Calculations on Zr₂TiGeO₈ (Cmmm) with r²SCAN yield an average volume per atom of 11.4 A^3/atom. With SevenNet-0+D3(BJ) (machine-learned potential), we obtain for Bi4Sb2SeTe8 (Cm) an average volume per atom of 32.3 A^3/atom. Calculations on Ba₂Ga₂Al₂Se₅S₃ (P1) with GGA-PBEsol yield an average volume per atom of 26.9 A^3/atom. Calculations on Ga₃Al₂N₂P₃ (I-4m2) with r²SCAN yield an average volume per atom of 16.1 A^3/atom. Calculations on Al7BSb8 (Imm2) with GGA-PBEsol yield an average volume per atom of 29.2 A^3/atom. With r²SCAN, we obtain for CaPd₄Bi₂ (P4₂/mnm) an average volume per atom of 20.7 A^3/atom. With r²SCAN, we obtain for Ir₂SbAsTe₂ (P2₁) an average volume per atom of 21.2 A^3/atom. With r²SCAN, we obtain for Cs2SnHgBr6 (R-3) an average volume per atom of 37.0 A^3/atom. Calculations on L12 Ni₃Ge (Pm-3m) with GGA-PBEsol yield an average volume per atom of 11.0 A^3/atom. Calculations on GaAl₃AsSb₃ (P3m1) with MACE-MPA-0 (machine-learned potential) yield an average volume per atom of 28.5 A^3/atom. Calculations on CaCdI₄ (C2/m) with PET-OMAD-S+D3(BJ) (machine-learned potential) yield an average volume per atom of 34.0 A^3/atom. With CHGNet 0.3.0 (machine-learned potential), we obtain for LiVSi₂O₆ (C2/c) an average volume per atom of 10.9 A^3/atom. In experiments on it, the volume is 10.33 Å³/atom (293 K, diffraction). Calculations on CdPbAsSb (Cm) with GGA-PBEsol yield an average volume per atom of 32.2 A^3/atom. Calculations on Fe2Pd4Se3S (Cm) with PET-OMat-S (machine-learned potential) yield an average volume per atom of 15.8 A^3/atom. Calculations on CrFePd₅Pt (Amm2) with MACE-MPA-0 (machine-learned potential) yield an average volume per atom of 15.0 A^3/atom. With r²SCAN, we obtain for Ca₃Y (P4/nmm) an average volume per atom of 40.3 A^3/atom. Calculations on MgZrN₂ (R-3m) with PET-OMat-S (machine-learned potential) yield an average volume per atom of 11.6 A^3/atom. With MACE-MPA-0 (machine-learned potential), we obtain for MgZrO3 (Pnma) an average volume per atom of 11.9 A^3/atom. Calculations on CoPt₂Ni₃ (P3m1) with EAM (force field) yield an average volume per atom of 12.2 A^3/atom. Calculations on Pt4Co (I4/m) with EAM (force field) yield an average volume per atom of 14.2 A^3/atom. With SevenNet-l3i5 (machine-learned potential), we obtain for Fe₇Co (P-6m2) an average volume per atom of 10.8 A^3/atom. Calculations on CsMgZn3As3 (Pmm2) with r²SCAN yield an average volume per atom of 24.1 A^3/atom. Calculations on ScBiS₃ (P2₁/m) with r²SCAN yield an average volume per atom of 26.0 A^3/atom. With HSE06, we obtain for Ag2AuNTe4 (P-421m) an average volume per atom of 26.8 A^3/atom. With MACE-MPA-0 (machine-learned potential), we obtain for Fe₂Co₂PtNi (P-3m1) an average volume per atom of 12.3 A^3/atom. Calculations on Zr2GaC (R3m) with r²SCAN yield an average volume per atom of 17.0 A^3/atom. Calculations on TaNbMo₂Se₈ (Cm) with rev-vdW-DF2 yield an average volume per atom of 21.1 A^3/atom. With MACE-MPA-0 (machine-learned potential), we obtain for UPtIn (P-62m) an average volume per atom of 21.8 A^3/atom. With r²SCAN+rVV10, we obtain for LiTaCoGa (F-43m) an average volume per atom of 12.5 A^3/atom. With HSE06, we obtain for Ca₃Y₃P₃Te₂S (Cm) an average volume per atom of 26.0 A^3/atom. With GGA-PBEsol, we obtain for In₂B₂As₃Sb (P1) an average volume per atom of 21.0 A^3/atom. With r²SCAN+rVV10, we obtain for NiAs-type cobalt monoantimonide an average volume per atom of 16.3 A^3/atom. As measured, it has a volume of 16.79 Å³/atom (diffraction).